Calculated properties

When perovskite barium tin oxide (uniaxial strain ε = -1% along [001]) is calculated with DFT (PBE), the volume is 15 Å^3/atom. Experiment gives unstrained BaSnO3 (Pm-3m) a volume of 13.87 Å³/atom (diffraction).
We ran r2SCAN meta-GGA on Zr2TiPtSi4 [Pm] and found that its volume is 17 Å^3/atom.
We ran PET-MAD-S 1.6 (machine-learned potential) on AlGa3O6 [Cm] and found that its volume is 10 Å^3/atom.
We ran DFT-LDA on AlN (aluminum nitride) [P6_3/mmc, #194] (at p = 1.5 GPa) and found that its volume is 14 Å^3/atom. Experiment gives AlN (P63mc) at ambient pressure a volume of 10.43 Å³/atom (diffraction).